1. C10H16N2Se2 (space group P-1), under 1 GPa: DD-RSH-CAM calculated smallest direct gap 4.792 eV
2. AuSbO2 (space group R-3m), under biaxial strain of -2% in the (0001) plane: HSE06 calculated smallest direct gap 2.537 eV
3. KZnCl3 (space group Pm-3m): HSE03 calculated smallest direct gap 3.346 eV
4. C2N2Se (space group Cmce), under 6 GPa: rVV10 calculated smallest direct gap 2.632 eV
5. Na5InF8 (space group R-3m): HSE06 calculated smallest direct gap 6.708 eV
6. C14H12Cl6Si2 (space group P-1), under biaxial strain of +1% in the (001) plane: LDA calculated smallest direct gap 4.126 eV
7. ScTaN2O (space group Fmmm): DD-RSH-CAM calculated smallest direct gap 1.737 eV
8. ordered In0.5Al0.5Te (space group I-42d): evGW0@r2SCAN calculated smallest direct gap 2.319 eV
9. ZnSnO2 (space group Imma): LDA calculated smallest direct gap 1.774 eV
10. ordered Ca3Sn0.5Si0.5O (space group P4/mmm), under biaxial strain of -2.4% in the (110) plane: HSE06 calculated smallest direct gap 0.170 eV
11. LiGaO2 (space group R-3m): HSE06 calculated smallest direct gap 4.594 eV [experiment: LiGaO2 (Pna21): optical gap = 5.6 eV (at an unstated temperature, on a sample made by ion exchange)]
12. SrGaSiH (space group P3m1): PBE0 calculated smallest direct gap 2.418 eV
13. ε-InSe (space group P-6m2): rev-vdW-DF2 calculated smallest direct gap 0.147 eV [experiment: band gap = 1.31 eV (4 K, near-band-edge photoluminescence peak)]
14. FrK2Ag3Sb2 (space group R-3m): DD-PBE0 calculated smallest direct gap 1.546 eV
15. YNaO2 (space group P63/mmc): PBE0 calculated smallest direct gap 4.029 eV
16. C6H8I4Hg2N2 (space group P-1): DD-RSH-CAM calculated smallest direct gap 4.560 eV
17. Ga2ScB3N6 (space group P-62m), at the lattice parameters of Ga2AlB3N6: SOGGA calculated smallest direct gap 0.924 eV
18. CaHfN2 (space group I41/amd): PBEsol (remark: doubtful: the gap is so narrow that the bands may be crossed or inverted) calculated smallest direct gap 0.048 eV
19. ordered CdS0.5Se0.5 (space group P3m1): r2SCAN calculated smallest direct gap 1.202 eV
20. Bi3SbTe6 (space group R-3m), at 6 GPa: PBE0-1/3 calculated smallest direct gap 1.202 eV
21. HfZr2Se6 (space group P-31c): HSE12s calculated smallest direct gap 1.685 eV
22. Ti6Ga2O (space group Fm-3m): HSE06 calculated smallest direct gap 0.513 eV
23. InSbSSe2 (space group P3m1), uniaxially strained by -1% along [11-20]: M05-2X calculated smallest direct gap 2.899 eV, median energy of the optical transitions 5.909 eV
24. CaSc2Te4 (space group I422): B1WC calculated smallest direct gap 1.570 eV
25. PbB2Te4 (space group I422): RS-DDH calculated smallest direct gap 1.452 eV
26. YIn2AlN4 (space group C2/m), at the lattice parameters of YSc2AlN4: r2SCAN calculated smallest direct gap 2.200 eV
27. trirutile MgBi2O6: HSE06 calculated smallest direct gap 1.042 eV, median energy of the optical transitions 7.134 eV [experiment: band gap = 1.8 eV (approximate, n-type conducting)]
28. C2F6Te (space group P21/m): HSE06+D3(BJ) calculated smallest direct gap 3.473 eV
29. β-acetonitrile (C2H3N) (space group Cmc21), +4.5% uniaxial strain along [010], other dimensions held: M06 calculated smallest direct gap 9.250 eV
30. GeBiSbSe4, sheet: MS2 calculated smallest direct gap 0.524 eV
31. K2InScI6 (space group R3): HSE06 calculated smallest direct gap 2.996 eV, hole mass (harmonic mean over directions) 1.281 m_e
32. C18H16Cl2N4O2Se2 (space group P-1): HSE06+D3 calculated smallest direct gap 3.119 eV, hole mass (harmonic mean over directions) 5.029 m_e